First-principles data

Sr2Hg4CdIn (space group R-3m) was studied in PBEsol, where its DOS within ~0.2 eV of EF equals 0.421 states/eV per atom.
ordered Ge0.2Si0.8C (space group P3m1, #156) was studied in GFN1-xTB (tight binding), where its elastic stiffness coefficient c13 equals 80.67 GPa, its elastic stiffness coefficient c33 equals 436.0 GPa and its elastic stiffness coefficient c44 equals 111.2 GPa.
ordered Sn0.5Si1.5GeC (space group P3m1, #156) was studied in SCAN, where its DOS within ~0.2 eV of EF equals 0.176 states/eV per atom.
Within PBE, CN2TaV2 (space group Amm2, #38) is found to have an average volume per atom of 10 Å³/atom.
Within vdW-DF-cx, BiInO3 (space group C2/m, #12) is found to have a computed E_gap of 1.5 eV.
Within SevenNet-l3i5+D3(BJ) (machine-learned potential), IMg2P (space group R3m, #160) is found to have a formation enthalpy of -0.7 eV/atom.
Bi2Pt (space group P31m, #157) (+2.4% (0001) biaxial strain, out-of-plane dimension fixed) was studied in PET-MAD-S 1.6 (machine-learned potential), where its E_strained − E_unstrained equals 8.205 meV per atom and its mean in-plane stress (negative in compression) equals 1.764 GPa.
Cd3Hg3SSe5 (space group P3m1, #156) was studied in MACE-MPA-0+D3(BJ) (machine-learned potential), where its formation enthalpy equals -0.4 eV/atom.
Within optB88-vdW, SrCaPI (space group Pmm2) (at 4.5 GPa) is found to have a computed E_gap of 0.9 eV.
Within PBEsol, Mg7La (space group P4/mmm) (+2% biaxial strain in the (001) plane) is found to have a cell length a of 5.069 angstrom, a c of 7.790 angstrom, a ρ of 2.564 g/cc, an average nearest-neighbor distance of 3.152 angstrom, a shortest La–X distance (X in the first shell) of 3.291 angstrom and a distance from lanthanum to the furthest atom in its first coordination sphere of 3.584 angstrom.
In the lab, NbV (alloy, Im-3m) shows a Poisson's ratio of 0.381 (Hill average of constants from in-situ neutron diffraction) and a Debye temperature of 298 K (calorimetric, low-temperature specific heat). Within LDA, NbV (space group Pm-3m) is found to have an elastic stiffness coefficient c44 of 0.60 GPa, a νH of 0.466, a speed of sound (longitudinal, polycrystalline) of 5.221 km s⁻¹, a shear sound speed (polycrystalline) of 1.321 km s⁻¹ and a Debye temperature ΘD from the average sound velocity of 181.9 K.
Within PBE, Au3HfNi (space group Pnma, #62) is found to have a formation enthalpy of -0.4 eV/atom.
NiSi2 (space group Fm-3m, #225) (+2.4% (001) biaxial strain, out-of-plane dimension fixed) was studied in MACE-MPA-0 (machine-learned potential), where its E_strained − E_unstrained equals 15.27 meV per atom and its mean in-plane stress (negative in compression) equals 7.071 GPa.
Within PBE, HgNPSi (space group P3m1, #156) is found to have a bulk modulus K of 87 GPa.
Hf2KO6Sc (space group I-42m, #121) was studied in r2SCAN, where its computed E_gap equals 3.6 eV.
Within PBEsol, Cu2OS (space group P-6m2, #187) (under an applied pressure of 10 GPa) is found to have an average volume per atom of 11 Å³/atom.
Within r2SCAN, Ag2F7MgNi (space group Imma, #74) is found to have a maximum spin magnetic moment on a single atom of 1.820 Bohr magnetons.
Mo2N4TaW (space group P3m1, #156) ([0001] axis strained uniaxially by +0.5%) was studied in PBEsol, where its mean ε_trans equals -0.119 %.
In experiments on BrRb (Fm-3m), the band gap is 7.2 eV. Within GW (G0W0 from PBE), B1 BrRb is found to have a computed Eg (direct) of 6.784 eV.
CrSi2-type Ge2Ta was studied in r2SCAN, where its DOS within ~0.2 eV of EF equals 0.354 states/eV per atom.
InAl5N6 (space group P3m1) (+3.6% shear strain between [1-100] and [11-20]) was studied in PBEsol, where its average nearest-neighbor distance equals 1.907 angstrom, its shortest Al–X distance (X in the first shell) equals 1.876 angstrom and its distance from aluminum to the furthest atom in its first coordination sphere equals 1.931 angstrom.
A 2D form of ClGePSn (under an in-plane biaxial strain of +0.75%) was studied in PBE (remark: doubtful: the k-points may have missed a band edge, or a crossing of bands), where its electron effective mass m* equals 0.51 m0.
Within PBEsol, NiPd3Si8 (space group Pmmm, #47) is found to have a formation enthalpy of -0.3 eV/atom.
HfZr2TiO8 (space group Cm) was studied in PW91, where its mh* (harmonic average over directions) equals 3.504 m0.
ordered Sn0.125Ge0.125Si0.75 (space group P-42m, #111) (under an applied pressure of 1 GPa) was studied in SevenNet-0 (machine-learned potential), where its lowest optical phonon frequency at Γ (imaginary shown as negative) equals 106.3 cm^-1.
Within GW (G0W0 from PBE), InAl2N3 (space group P3m1) (on the lattice of InGa2N3) is found to have a computed E_gap of 2.1 eV.
ordered Cd0.5Hg0.5S0.5Te0.5 (space group P3m1, #156) ([0001] axis strained uniaxially by +1.2%) was studied in PBEsol, where its mean ε_trans equals -0.375 %.
Al2CoNb (space group P4/mmm, #123) was studied in PBEsol (remark: doubtful), where its degree of spin polarisation around EF equals -18.65 % and its maximum spin magnetic moment on a single atom equals 0.420 Bohr magnetons.
Cu2ClBr (space group R-3m) was studied in LDA, where its bulk modulus K equals 82 GPa.
TiVC2 (space group P4/mmm) was studied in PBE, where its DOS within ~0.4 eV of EF equals 0.430 states/eV per atom and its configurational energy (R-3m ordering taken as zero) equals 22.95 meV per atom.
AgBa2Si3 (space group Fddd, #70) ([001] axis strained uniaxially by +1.2%) was studied in PBE, where its E_strained − E_unstrained equals 0.851 meV per atom and its uniaxial stress (tension positive) equals 0.884 GPa.
Within PBE, a 2D form of S3Sb2 is found to have an IP of 5.3 eV.